Computed values

1. Ag2MgSe4Si (I-42m, No. 121): HSE06 computed bandgap energy 1.8 eV
2. cubic perovskite CaFeO3 (Pm-3m): HSE12 density of electronic states g(E) within roughly 0.2 eV on either side of the Fermi level 0.068 states/eV per atom, degree of spin polarisation around E_F 100 %, largest local spin magnetic moment μ_spin 3.680 μB [experiment: CaFeO3 (Pnma): ordered moment 3.5 μB (for Fe, the larger of two Fe moments, in a spiral model, at 15 K, by neutron diffraction, on a powder)]